Simulation summary

Calculations on Ac3La2Te3 (space group P6_3/mcm) with r2SCAN+rVV10 yield a ΔHf of -1.27 eV per atom.
With DFT (r2SCAN), we obtain for Au3Mg (space group Pm-3m) a volume of 17.3 Å³ per atom. Experimentally, Au3Mg (Cmcm) has a volume of 16.92 Å³/atom (diffraction).
Calculations on Pb2Cu2F15 (space group P-1) with DFT (PBE) yield a volume of 17.1 Å³ per atom.
Calculations on Li4Fe3MoO8 (space group R-3m) with r2SCAN+U yield a calculated bandgap energy of 1.02 eV.
Calculations on Bi2PbO4Br2 (space group I4/mmm) with r2SCANh yield a net magnetization of 0.00 μB per atom.
Calculations on CsCl-type RuSc with DFT (r2SCAN) yield a shear modulus G of 57 GPa and a modulus of elasticity of 153 GPa. Experimentally, it has a Young's modulus of 155 GPa (B2).
Calculations on KSrFeIrO6 (space group I-4) with r2SCAN+U yield a crystal density of 6.47 g/cm^3 and an energy relative to competing phases of 7 meV per atom.
Calculations on Sn2AgGd (space group P4/mmm) with DFT (r2SCAN) yield a volume of 23.7 Å³ per atom.